Calculated properties

We ran MACE-MPA-0 (machine-learned potential) on Mg2ZrIn5 (C222) and found that its cell volume per atom is 24 Å³ per atom.
When TaNi2Ag (#123) is calculated with r2SCAN, the cell volume per atom is 14 Å³ per atom.
When SrZnCl4 (#88) is calculated with r2SCAN, the cell volume per atom is 25 Å³ per atom.
We ran PBEsol on BaCdPt2Al (I-4m2) (remark: doubtful: it relaxed to a cell whose proportions differ from the given one's by over 8%) and found that its cell volume per atom is 22 Å³ per atom.
When MgZn4Al2 (#12) is calculated with r2SCAN, the cell volume per atom is 16 Å³ per atom.
We ran r2SCAN on ordered Ge0.7Si0.3 (#160) ((11-20)-plane biaxial strain: +1.6%) and found that its cell volume per atom is 22 Å³ per atom.
When EuCo2Ge2 (#139) is calculated with r2SCAN, the cell volume per atom is 16 Å³ per atom.
When CdRhNiIn (#216) is calculated with PBEsol, the cell volume per atom is 15 Å³ per atom.
When SrZn3Si (I4mm) is calculated with PBEsol+D3(BJ), the cell volume per atom is 18 Å³ per atom.
We ran MS1 on Mg6TiO8 (#225) ([001] axis strained uniaxially by +0.75%) and found that its cell volume per atom is 10 Å³ per atom.
We ran OFR2 on LuAuTe2 (#166) and found that its cell volume per atom is 34 Å³ per atom.
When FeB-type TiB is calculated with r2SCAN+rVV10, the cell volume per atom is 11 Å³ per atom. In experiments on it, the volume is 10.67 Å³/atom (diffraction).
We ran r2SCAN on ordered NaCl0.5Br0.5 (#123) and found that its cell volume per atom is 24 Å³ per atom.
When Sr2AgP (#166) is calculated with TPSSh, the cell volume per atom is 33 Å³ per atom.
We ran PET-OMat-S (machine-learned potential) on Y2ZrN3 (#12) and found that its cell volume per atom is 14 Å³ per atom.
When Pb3SnS4 (R-3m) is calculated with PET-MAD-S 1.6 (machine-learned potential), the cell volume per atom is 26 Å³ per atom.